{"formula": "MoSi2C3", "sg": "P3m1, no. 156", "xc": "PET-OMat-S (machine-learned potential)", "V/N [Å³ per atom]": 11.2}
{"formula": "Al5Ag3", "sg": "P4/mmm, no. 123", "xc": "r²SCAN", "V/N [Å³ per atom]": 16.5}
{"formula": "MoNb", "sg": "Cmmm, no. 65", "xc": "GGA-PBE", "V/N [Å³ per atom]": 16.8}
{"formula": "ZrSiO4", "sg": "F-43m, no. 216", "xc": "GGA-PBE", "V/N [Å³ per atom]": 23.8, "measured": "ZrSiO4 (I41/amd): volume 10.91 Å³/atom (diffraction)"}
{"formula": "SrPbAsBr", "sg": "Pmm2", "xc": "PBE+D3(BJ)", "V/N [Å³ per atom]": 42.3}
{"formula": "BiCuO2", "sg": "Immm, no. 71", "xc": "LAK", "V/N [Å³ per atom]": 17.4}
{"formula": "Cu2SeTe", "sg": "P-6m2", "case": "+0.8% uniaxial strain along [0001]", "xc": "PET-OMAD-S (machine-learned potential)", "V/N [Å³ per atom]": 18.2}
{"formula": "Ta2Pb3O8", "sg": "C2, no. 5", "xc": "GGA-PBEsol", "V/N [Å³ per atom]": 15.0}
{"formula": "Sc4ZnCdO8", "sg": "F-43m, no. 216", "xc": "WC", "V/N [Å³ per atom]": 12.3}
{"formula": "Zn2HgCdS4", "sg": "P3m1, no. 156", "xc": "PET-OMAD-S (machine-learned potential)", "V/N [Å³ per atom]": 22.0}
{"formula": "SiO2", "sg": "Fd-3m", "case": "at 3 GPa", "xc": "GGA-PBEsol", "V/N [Å³ per atom]": 16.8, "measured": "SiO2 (Fd-3m) at ambient pressure: volume 15.04 Å³/atom (diffraction)"}
{"formula": "SnSi2Ge3", "sg": "I-4m2, no. 119", "xc": "PET-MAD-S 1.6 (machine-learned potential)", "V/N [Å³ per atom]": 23.7}
{"formula": "FePt", "sg": "Pm-3m", "xc": "SevenNet-0 (machine-learned potential)", "remark": "not the ground state", "V/N [Å³ per atom]": 14.3, "measured": "FePt (P4/mmm): volume 13.80 Å³/atom (diffraction)"}
{"formula": "Ni2In-type NiFeGe", "case": "+0.8% biaxial strain in the (11-20) plane", "xc": "DFT-LDA", "remark": "doubtful", "V/N [Å³ per atom]": 11.3}
{"formula": "Fe2Mn", "sg": "Cmme, no. 67", "case": "+2.4% biaxial strain in the (100) plane", "xc": "MEAM (force field)", "V/N [Å³ per atom]": 12.2}
{"formula": "InGaSeTe", "sg": "P-6m2", "case": "+3.6% uniaxial strain along [11-20]", "xc": "SevenNet-0+D3(BJ) (machine-learned potential)", "V/N [Å³ per atom]": 29.9}
{"formula": "NbZrCN", "sg": "P4mm, no. 99", "case": "+1.5% uniaxial strain along [001]", "xc": "MACE-MPA-0 (machine-learned potential)", "V/N [Å³ per atom]": 12.0}
{"formula": "A15 IrNb3", "xc": "r²SCAN", "V/N [Å³ per atom]": 17.0, "measured": "volume 16.92 Å³/atom (diffraction)"}
{"formula": "zeta-Mn2N", "xc": "GGA-PBE", "V/N [Å³ per atom]": 9.8}
{"formula": "AlAu", "sg": "R-3m, no. 166", "xc": "r2SCAN+D3(BJ)", "V/N [Å³ per atom]": 16.4}
{"formula": "L12 Pb3Na", "xc": "GGA-PBEsol", "V/N [Å³ per atom]": 28.5, "measured": "volume 28.93 Å³/atom (diffraction)"}
{"formula": "TiZr2HfN4", "sg": "P2/m, no. 10", "xc": "PET-OMAD-S (machine-learned potential)", "V/N [Å³ per atom]": 11.1}
{"formula": "Cd5OSe4", "sg": "I4/mmm, no. 139", "xc": "GGA-PBEsol", "V/N [Å³ per atom]": 20.9}
{"formula": "Y2Sc2InGa2N7", "sg": "Imm2", "xc": "MACE-MPA-0 (machine-learned potential)", "V/N [Å³ per atom]": 12.2}